DFT results

DFT (PBE) run on rock-salt NbC (No. 225) finished: density of electronic states g(E) within roughly 0.2 eV on either side of the Fermi level = 0.372 states/eV per atom, average Fermi velocity = 8.022 10⁵ m/s, orientationally averaged unscreened plasma frequency = 7.453 eV, mean ρ0 × λ over crystal directions = 7.175 10⁻¹⁶ Ω m²
PBE+U run on MgAg2VF7 (Imma) finished: net magnetization = 0.00 μB/atom
HSE06@PBE run on Ga₃Al₂BN₆ (No. 8), under 4 GPa finished: computed minimum direct band gap = 4.531 eV
HSE06@PBE run on K6MgTe4 (P63mc) finished: computed VBM–CBM gap = 2.65 eV
PBE+D3(BJ) run on CuSbSe₂ (No. 99) finished: density of electronic states g(E) within roughly 0.2 eV on either side of the Fermi level = 0.241 states/eV per atom, average Fermi velocity = 9.190 10⁵ m/s
HSE06 hybrid DFT run on ZnPb2O3, sheet, on the lattice of ZnSn2O3 finished: EA = 1.77 eV
DFT (PBE) run on MnPd (No. 221), with the lattice vectors of MnHg finished: average distance from each atom to its closest neighbor = 2.866 Å, mean distance between the palladium site and the 8 closest atoms = 2.866 Å
PBE+D3(BJ) run on CdI2-type ZrSe₂ finished: cell volume per atom = 24.3 Å^3/atom
AM05 run on Sr₂CuO₃ (No. 71), +1.5% equibiaxial strain in (001) finished: computed VBM–CBM gap = 0.00 eV; vs experimental value: unstrained Sr2CuO3 (single-chain cuprate, Immm): band gap 1.5 eV
DFT (PBE) run on Ba2SbVO6 (Amm2) finished: harmonic average of the effective mass of holes over crystal directions = 1.832 m0
LAK run on Li₄InVO₆ (No. 8) (remark: doubtful: it includes the strain energy of another functional's geometry) finished: enthalpy of formation = -2.31 eV/atom
PET-OMAD-S (machine-learned potential) run on Ta₄WC₅ (No. 12) finished: lowest optical phonon frequency at Γ (imaginary shown as negative) = -52.61 cm-1